* orthorhombic K2AuSb [Cmcm]: PBE magnetic moment per atom 0.00 μ_B/atom
* LiSn2P2 [R-3m]: rev-vdW-DF2 V/N 22.7 A^3/atom
* tetragonal Li2OsF6 [P4_2/mnm]: r2SCAN spin polarisation of the current along its most favourable direction 0.0 %, maximum altermagnetic spin splitting 0.00 eV, mean altermagnetic spin-splitting energy ⟨ΔE⟩ 0.000 eV, energy by which the lowest altermagnetic ordering is favored over its best non-AM competitor -0.4 meV per magnetic atom
* CsNaSiF6 [F-43m]: HSE06 theoretical minimum vertical gap between the valence and conduction bands 9.37 eV
* BaHg3S4 [I222]: HSEsol ΔHf -0.80 eV/atom
* cubic Rb2KCrF6: r2SCAN+U calculated density 3.65 g/cm3, decomposition energy (negative if stable) -20 meV/atom
* Ba3Sb2Te6 [P-1]: r2SCAN+rVV10 V/N 40.4 A^3/atom
* hexagonal BaZnPb [P6_3/mmc]: r2SCAN shear modulus G 25 GPa, Young's modulus of elasticity 61 GPa
* orthorhombic CsWSbO6 [Ima2]: r2SCAN V/N 15.3 A^3/atom
* tetragonal BaUSb3 [I4/mmm]: PBE site magnetic moment (max.) 2.06 Bohr magnetons, net magnetization 0.00 T, abs(P(EF)) 0.0 %, energy of the lowest non-ferromagnetic order relative to the ferromagnetic state -36 meV per magnetic atom
* zinc-blende CdTe: HSE06 bulk modulus calculated with the HSE06 hybrid functional 39 GPa, HSE06 shear modulus G 15 GPa, Young's modulus calculated with HSE06 40 GPa; vs measured: bulk modulus = 43.7 GPa, shear modulus = 14.2 GPa, Young's modulus = 36.5 GPa (polycrystal, 298 K, hot-pressed)
* Rb2PtI4 [P4/mmm]: r2SCAN+rVV10 magnetic moment per atom 0.00 μ_B/atom
* tetragonal Ta2Si3Te [P4/nmm]: r2SCAN+rVV10 calculated density 9.28 g/cm3, cohesive energy per atom 5.94 eV/atom, DOS(EF) 0.298 per eV per atom
* KMgGeSe3 [Cm]: PBE calculated density 3.67 g/cm3, cohesive energy per atom 3.23 eV/atom
* cubic ThIrSb [F-43m]: r2SCAN calculated density 11.86 g/cm3, decomposition energy (negative if stable) -49 meV/atom, cohesive energy per atom 6.26 eV/atom
* tetragonal Ni2MnGe [I4/mmm]: r2SCAN shear modulus G 62 GPa, Young's modulus of elasticity 164 GPa